Tl3AsS4 [Pnma] by AM05 → average volume per atom 28 Å³/atom [experimental value: volume 27.39 Å³/atom (diffraction)]
C1b NiMnSb by LAK → E_f -0.3 eV per atom
Ga5Dy3O12 [Ia-3d, cubic] by r2SCANh → total (electronic + ionic) dielectric constant 12 [experimental value: static permittivity 12.36 (two-terminal capacitance at 1 MHz)]
Fe2YbO4 [R-3m, rhombohedral] by optB88-vdW → a-axis lattice constant 3.439 angstrom, unit-cell parameter c 25.273 angstrom [experimental value: a = 3.44, c = 25.2 Å (298 K, powder x-ray diffraction)]
Bi2Mo3O12 [P21/c] by BLYP (remark: it relaxed far from the starting structure) → high-frequency relative permittivity 4.71
ZnS2 [Pa-3, cubic] by r²SCAN → E_f -0.5 eV per atom
alpha-FeP4 [P21/c, monoclinic], r2SCAN-optimized structure by r2SCANh → calculated Eg 2.0 eV [experimental value: band gap 0.32 eV (monoclinic, 300 K, thermal gap, twice the resistivity activation energy, resistivity vs temperature)]
langasite-type TaGa3Ca3Si2O14 by B3LYP → calculated Eg 6.0 eV
fluorite-type SrCl2 [Fm-3m] by rev-vdW-DF2 (remark: without LO-TO splitting) → ω_max(Γ) 184 cm⁻¹
Zn2EuP2 [P-3m1, trigonal] by r²SCAN → E_f -0.9 eV per atom
Ca3Fe2Si3O12 [Ia-3d] by rVV10 → compression modulus 141 GPa [experimental value: bulk modulus 157 GPa (andradite, garnet, single crystal, 298 K, adiabatic, 96 mol% andradite)]
Ca4GdO10B3 [Cm, monoclinic] by GGA-PBEsol (remark: on the crystal relaxed again in that) → total (electronic + ionic) dielectric constant 11 [experimental value: static permittivity 10.5 (along a, free permittivity ε11)]